Experimentally, CuRh2O4 (tetragonally distorted spinel, I41/amd) has an ordered moment of 0.56 μB (powder, for Cu, 4 K, neutron scattering). Within DFT (PBEsol), CuRh2O4 in Fd-3m is found to have an electronic density of states near the Fermi level (within about 0.4 eV) of 0.643 states/eV per atom, a spin polarisation in the vicinity of the Fermi level of -27.68 % and a maximum site-projected spin moment of 0.227 μB.
Within MACE-MPA-0+D3(BJ) (machine-learned potential), CdInAlO4 in R3m is found to have a volume per atom of 12.4 Å3/atom.
marcasite-type RuAs2 in Pnnm was studied in PET-MAD-S 1.6 (machine-learned potential), where its Hill-averaged shear modulus G_H equals 116.1 GPa, its aggregate Young's modulus Y (VRH) equals 275.1 GPa, its ν_VRH equals 0.184, its aggregate compressional wave velocity V_P equals 6.046 km s⁻¹, its v_t (polycrystal) equals 3.762 km s⁻¹ and its Debye temperature from elastic wave velocities equals 480.8 K.
Within DFT (PBE), beta-cobalt aluminide (remark: without LO-TO splitting) is found to have an ω_max(Γ) of 326 cm⁻¹.
tetragonal Ag₂CrSiO₅ in P4/nmm was studied in PBE+U, where its cell parameter a equals 6.601 Å and its lattice constant c equals 5.256 Å.
2H-Si₀.₅Ge₀.₅ (+3.6% (0001) biaxial strain) was studied in GFN1-xTB (tight binding), where its volume per atom equals 24.5 Å3/atom.
cubic ordered Sn₀.₂₅Si₀.₇₅C in P4̄3m (+0.5% (111) biaxial strain) was studied in GW (G₀W₀@PBE), where its theoretical minimum direct band gap equals 2.429 eV.
Within MACE-MPA-0 (machine-learned potential), Sr2ScTaO6 in Pmm2 is found to have a volume per atom of 13.8 Å3/atom.
In the lab, unstrained SrTiO3 (cubic perovskite, Pm-3m) shows a highest zone-centre phonon of 544 cm⁻¹ (single crystal, 300 K, infrared ellipsometry). Within DFT (r2SCAN), tetragonal strontium titanate (SrTiO₃) in P4mm (-0.8% (001) biaxial strain) (remark: without LO-TO splitting) is found to have an ω_max(Γ) of 560 cm⁻¹.
Within DFT (r2SCAN), tetragonal TiNbN₂ in P4/mmm (uniaxial [001] strain of +1%) is found to have an electronic density of states near the Fermi level (within about 0.2 eV) of 0.427 states/eV per atom and a mean Fermi speed of 8.464 10⁵ m/s.
Within MS2, a 2D slab of TiMoSe₂Te₂ (remark: doubtful) is found to have a workfunction of 5.00 eV.
tetragonal LaBi₂O₄Cl in P4/mmm (under +1.5% shear between [110] and [001]) was studied in DFT (r2SCAN), where its hole eff. mass (directional harmonic avg.) equals 1.045 m0, its elastic strain energy equals 0.162 meV per atom and its tangential stress equals 0.198 GPa.
Within DFT (PBEsol), monoclinic PbCdTe₂ in Cm is found to have a cell parameter a of 22.80 Å, a b lattice parameter of 4.407 Å, a lattice constant c of 7.603 Å, a mass density of 7.946 g/cm³, an average nearest-neighbor distance ⟨d_NN⟩ of 3.061 Å and an angle between the a and c axes of the conventional cell of 109.4 °.
tetragonal SnZnO₂ in P4mm (under 2 GPa pressure) was studied in SevenNet-l3i5+D3(BJ) (machine-learned potential), where its volume per atom equals 15.2 Å3/atom.
tetragonal HfZr₂SiO₈ in P4̄m2 was studied in DFT (LDA) (remark: doubtful: it includes the strain energy of another functional's geometry), where its E_form equals -3.36 eV per atom.
hexagonal FeNbAs₂Cl₂ in P6̄m2 (+2% (0001) biaxial strain) was studied in PBE+D3(BJ), where its cell parameter a equals 3.149 Å, its lattice constant c equals 12.65 Å, its mass density equals 5.647 g/cm³, its average nearest-neighbor distance ⟨d_NN⟩ equals 2.464 Å, its shortest As–neighbor distance in the first coordination shell equals 2.399 Å and its longest As–neighbour distance in the first coordination sphere equals 2.399 Å.
monoclinic OsRuAs₄ in P2/m (uniaxial [001] strain of -1.5%) was studied in DFT (PBE) (remark: without LO-TO splitting), where its ω_max(Γ) equals 309 cm⁻¹.
Within MACE-MPA-0+D3(BJ) (machine-learned potential), Al8Se7S in Cm is found to have an incompressibility of 34 GPa.
Experimentally, GaN (P63mc) at ambient pressure has a band gap of 3.44 eV (direct). hexagonal gallium nitride (GaN) in P6₃/mmc (under 2 GPa pressure) was studied in HSE06@PBE, where its theoretical minimum direct band gap equals 2.853 eV.
Within DFT (r2SCAN), rhombohedral ordered KCl₀.₇₅Br₀.₂₅ in R3̄m is found to have a static k value of 4.8.
BiTeCl in P63mc was studied in PBE+D3(BJ) (remark: without LO-TO splitting), where its ω_max(Γ) equals 194 cm⁻¹.
Within PBE+U, tetragonal lithium cadmium vanadate (LiCdVO₄) in P4₃22 is found to have a volume per atom of 12.0 Å3/atom.
hexagonal ordered W₀.₅Mo₀.₅SSe in P6̄m2 (uniaxial [11̄00] strain of +0.75%) was studied in GFN1-xTB (tight binding), where its effective mass of electrons equals 0.58 m0.
Within DFT (PBEsol), rhombohedral InBNSb in R3m is found to have an incompressibility of 96 GPa.
Within SCAN, InBNP in P3m1 (remark: doubtful: the gap is so narrow that the bands may be crossed or inverted) is found to have a theoretical minimum direct band gap of 0.124 eV.
When unstrained Si2N2O (Cmc21) is measured, the volume is 11.70 Å³/atom (diffraction). Within DFT (PBEsol), sinoite (disilicon dinitride oxide) (-1.6% (001) biaxial strain) is found to have a volume per atom of 11.7 Å3/atom.
Within PET-OMat-S (machine-learned potential), FeCoTe2 in Imm2 (+2.4% biaxial strain in the (001) plane) is found to have a volume per atom of 18.9 Å3/atom.
La2ScFeO6 in P4/mmm (at 9 GPa) was studied in DFT (PBE), where its magnetization M equals 0.22 Bohr magnetons per atom.
rhombohedral Li₃Al₂ in R3̄m (+3.6% biaxial strain parallel to (112̄0), zero out-of-plane strain) was studied in DFT (r2SCAN), where its electronic density of states near the Fermi level (within about 0.2 eV) equals 0.189 states/eV per atom, its elastic strain energy equals 11.55 meV per atom and its average in-plane stress (tensile positive) equals 3.234 GPa.
Within r2SCAN+D4, Na2SiO3 in Cmc21 (-1% biaxial strain in the (010) plane) is found to have an effective mass of electrons of 0.47 m0.
rhombohedral Cd₂AsF in R3̄m (under 10 GPa pressure) was studied in DFT (PBEsol) (remark: doubtful), where its cell parameter a equals 4.550 Å, its lattice constant c equals 10.47 Å and its average nearest-neighbor distance ⟨d_NN⟩ equals 2.581 Å.
Within DFT (PBE), rhombohedral Cu₃TeS₃Cl in R3m (+1% biaxial strain parallel to (112̄0), zero out-of-plane strain) is found to have an effective mass of electrons of 0.38 m0.